Computed values

r2SCAN run on MgCo2Be8Si (space group I-42d) finished: bulk modulus = 149 GPa
r2SCAN run on Ba3IrO6 (space group R-3) finished: bulk modulus = 75 GPa
r2SCAN run on anticotunnite Cs2Se finished: bulk modulus = 13 GPa
r²SCAN+U run on MnPdF6 (space group R-3) finished: bulk modulus = 37 GPa
r2SCAN run on Pd3Te2 (space group P21/m) finished: bulk modulus = 55 GPa
r2SCAN run on Pd7B3 (space group P63mc) finished: bulk modulus = 189 GPa
r2SCAN run on Na2NiH6 (space group Fm-3m) finished: bulk modulus = 27 GPa
r²SCAN+rVV10 run on LiMnAs (space group P4/nmm) finished: bulk modulus = 44 GPa
r²SCAN+U run on MnVO4 (space group C2/c) finished: bulk modulus = 75 GPa
r²SCAN+U run on Fe2O(SO4)2·6H2O (space group P-1) finished: bulk modulus = 18 GPa
r2SCAN run on NbFeB2 (space group Pnma) finished: bulk modulus = 256 GPa
r²SCAN+U run on Mn3MoO6 (space group R-3) finished: bulk modulus = 135 GPa
r2SCAN run on FeNi2Ge3 (space group Pnma) finished: bulk modulus = 137 GPa
r2SCAN run on Nb5Fe4Pd (space group C2/m) finished: bulk modulus = 179 GPa
r²SCAN+rVV10 run on ScOBr (space group R-3m) finished: bulk modulus = 47 GPa
r²SCAN+rVV10 run on Zr2SnSe6 (space group P-31m) finished: bulk modulus = 31 GPa
r2SCAN run on Mn3Ir13 (space group R-3m) finished: bulk modulus = 305 GPa
PBEsol run on alpha-quartz SiO2 (space group P3221) finished: bulk modulus = 32 GPa; vs experiment: bulk modulus = 37.7 GPa (α-quartz, 293 K, adiabatic, Hill average from single-crystal elastic constants, resonance)
r²SCAN+rVV10 run on CdSe (space group I432) finished: bulk modulus = 33 GPa; vs experiment: CdSe (P63mc): bulk modulus = 55 GPa
r²SCAN+U run on rutile CrO2 finished: bulk modulus = 244 GPa; vs experiment: bulk modulus = 235 GPa (powder, high-pressure X-ray diffraction)
r²SCAN+U run on Rb4Fe3GaO8 (space group Cc) finished: bulk modulus = 56 GPa
r²SCAN+rVV10 run on Pd4Hg4CdTe (space group P-4m2) finished: bulk modulus = 100 GPa
r2SCAN run on Li3NbO4 (space group C2/m) finished: bulk modulus = 96 GPa
r2SCAN run on Ru3O8 (space group P21/c) finished: bulk modulus = 121 GPa